crystal  space group  case  experiment  theory  result
HfNb₂TiO₈  Cmm2  +1.5% [001] uniaxial strain  -  LDA  net magnetic moment 0.0 μB/atom
chalcopyrite magnesium silicon phosphide  -  ε = +1.6% along [001], all other strain components zero  -  GGA-PBEsol  mean distance to the nearest neighbour 2.332 Å; shortest distance from P to its first shell of neighbours 2.259 Å; longest distance from P to its first shell of neighbours 2.259 Å
ScBi₂FeO₆  R3  P = 20 GPa  -  GGA-PBEsol  density of states within about 0.2 eV of the Fermi level 0.418 states/eV per atom; spin polarisation near the Fermi level -99.96 %; largest spin moment on one atom 0.877 μB
CuAl2-type Ta₂Ni  -  -  volume = 15.55 Å³/atom (diffraction)  SevenNet-0 (machine-learned potential)  volume 16 Å³/atom